DFT results

PBEsol gives CdPbGeO4 (space group Pmc21) (+1.6% biaxial (100) strain at constant perpendicular cell length) (remark: without LO-TO splitting) a top optical phonon of 488 cm⁻¹. r2SCAN predicts that NaLi2Zr3Rh3Sn3 (space group Imm2) (at 12 GPa) (remark: without LO-TO splitting) has a top optical phonon of 429 cm⁻¹. SevenNet-l3i5 (machine-learned potential) gives MgAg2Sn (space group P4/mmm) (remark: without LO-TO splitting) a top optical phonon of 184 cm⁻¹. r2SCAN gives InAl3Ga2N6 (space group Cm) (-3% biaxial strain in the (001) plane) (remark: without LO-TO splitting) a top optical phonon of 809 cm⁻¹. r2SCAN gives LaPt2Ge2 (space group I4/mmm) (remark: without LO-TO splitting) a top optical phonon of 219 cm⁻¹. PBEsol predicts that Sr2TiZrO6 (space group C2/m) (remark: without LO-TO splitting) has a top optical phonon of 805 cm⁻¹. r2SCAN gives HfZrHgIn (space group I4/mmm) (at 15 GPa) (remark: without LO-TO splitting) a top optical phonon of 237 cm⁻¹. HSE06 gives TiPt6Pd (space group P4/mmm) (at 5 GPa) (remark: without LO-TO splitting) a top optical phonon of 213 cm⁻¹. rVV10 predicts that 1T-palladium ditelluride (remark: without LO-TO splitting) has a top optical phonon of 168 cm⁻¹. r2SCAN gives Ag3Bi (space group Pmmn) (fixed Ag3Sb cell) (remark: without LO-TO splitting) a top optical phonon of 141 cm⁻¹. In experiments on unstrained InNbO4 (P2/c), the highest zone-centre phonon is 817 cm⁻¹ (powder, Raman spectroscopy). HSE06 gives indium niobate (space group F-43m) (fixed YNbO4 cell) (remark: without LO-TO splitting) a top optical phonon of 897 cm⁻¹. SevenNet-0 (machine-learned potential) gives ordered InSb0.25P0.75 (space group Cm) (remark: without LO-TO splitting) a top optical phonon of 286 cm⁻¹.